| Formula | Space group | Functional | Remark | Result | measured |
|---|---|---|---|---|---|
| zincblende SiC | - | DFT (PBEsol) | without LO-TO splitting | highest zone-center phonon 789 cm-1 | highest zone-centre phonon 797.5 cm⁻¹ (3C (zinc blende), 292 K, FTIR reflectance) |
| Sn4Ni4ZrHf3 | No. 215 | DFT (PBEsol) | - | formation energy -0.71 eV/atom | - |